First-principles data

formula & symmetry & system & method & result & expt. \\
\hline
BaSbO$_3$ & C2/m, #12 & +2.25% axial strain in the [001] direction & HSE & a 10.40 angstrom; b-axis length 5.931 angstrom; unit cell dimension c 6.136 angstrom; density ρ 6.671 g/cm3; mean NN distance 2.192 angstrom; minimum first-shell distance around Sb 2.003 angstrom & - \\
MnCuNaTeSe & P3m1, #156 & - & GGA-PBEsol & a 4.163 angstrom; unit cell dimension c 22.30 angstrom; density ρ 5.180 g/cm3; mean NN distance 2.643 angstrom & - \\
ordered Li$_4$Sn$_{0.5}$Ge$_{0.5}$O$_4$ & Amm2, #38 & - & r²SCAN & a 6.194 angstrom; b-axis length 7.944 angstrom; unit cell dimension c 7.289 angstrom; density ρ 3.471 g/cm3; mean NN distance 1.881 angstrom; minimum first-shell distance around Ge 1.772 angstrom & - \\
C$_6$H$_6$F$_8$O$_6$ & C2/c, #15 & at a pressure of 2 GPa & rVV10 & a 19.51 angstrom; b-axis length 5.005 angstrom; unit cell dimension c 10.28 angstrom; density ρ 2.257 g/cm3; mean NN distance 1.239 angstrom; minimum first-shell distance around C 1.252 angstrom & C6H6F8O6 (C2/c): a = 21.793, b = 5.254, c = 10.807 Å (single crystal, 293 K, single-crystal diffraction, on the paper's own axes) \\